First-principles data

We ran r2SCAN on LiCu3Ge2O6 [R-3c] and found that its atomic volume is 10.4 A^3/atom.
We ran r2SCAN on Pb4TiGe3O12 [R3m] and found that its atomic volume is 16.9 A^3/atom.
We ran PBEsol on Nb₂VGe₂ [P4/mbm, tetragonal] and found that its atomic volume is 15.6 A^3/atom.
We ran r2SCAN+U on Lu2Mo2O7 [I41/a] and found that its atomic volume is 12.1 A^3/atom.
When CoPt₃ [Cmmm, orthorhombic] is calculated with r2SCAN, the atomic volume is 14.6 A^3/atom. Measurements on CoPt3 (Pm-3m) find a volume of 14.06 Å³/atom (diffraction).
When AgGaSnSiP4 [P-42c] is calculated with r2SCAN, the atomic volume is 21.4 A^3/atom.
When Rb₃Ca₂VW₂O₁₂ [C2/c, monoclinic] is calculated with r2SCAN, the atomic volume is 18.8 A^3/atom.
When BaGeAs2 [I-42d] is calculated with r2SCAN, the atomic volume is 28.5 A^3/atom.
We ran r2SCAN+rVV10 on HfRhBi [P63mc] and found that its atomic volume is 21.2 A^3/atom.
When Ac4Cd3In5 [P3m1] is calculated with PBEsol, the atomic volume is 29.2 A^3/atom.
We ran r2SCAN+rVV10 on RbZnP [P6₃/mmc, hexagonal] and found that its atomic volume is 25.6 A^3/atom.
We ran HSE06 on Rb₂BaPb₂UO₉ [P-3c1, trigonal] and found that its atomic volume is 15.5 A^3/atom.
When CuAgP4 [P-1] is calculated with r2SCAN, the atomic volume is 17.4 A^3/atom.
We ran r2SCAN on Zr₂OsPtSb₂ [I-42d, tetragonal] and found that its atomic volume is 21.4 A^3/atom.
When Sr₃Ca₂ZrIr [P4/nmm, tetragonal] is calculated with r2SCAN, the atomic volume is 40.7 A^3/atom.
When CsRb3CaP [P4/nmm] is calculated with r2SCAN, the atomic volume is 62.5 A^3/atom.
We ran r2SCAN+rVV10 on Sr₃NdGe₄O₁₂ [P4/mmm, tetragonal] and found that its atomic volume is 11.3 A^3/atom.
We ran r2SCAN on MgRu₂Ir₃ [Pmn2₁, orthorhombic] and found that its atomic volume is 14.1 A^3/atom.
We ran r2SCAN+rVV10 on Li₂₄B₃As₃(PO₄)₈ [P321, trigonal] and found that its atomic volume is 10.9 A^3/atom.
We ran r2SCAN+rVV10 on Hg₂GaCl₅ [P2/c, monoclinic] and found that its atomic volume is 27.0 A^3/atom.
When Hf₆Sn₃SiO₂₀ [P2/c, monoclinic] is calculated with HSE06, the atomic volume is 11.6 A^3/atom.
When ScHf2Ti3CuTe2 [Amm2] is calculated with r2SCAN+rVV10, the atomic volume is 19.0 A^3/atom.
We ran r2SCAN on PrB₄ [P4/mbm, tetragonal] and found that its atomic volume is 11.0 A^3/atom.
When Li4Al3Ti3Nb5O25 [Cm] is calculated with r2SCAN, the atomic volume is 11.6 A^3/atom.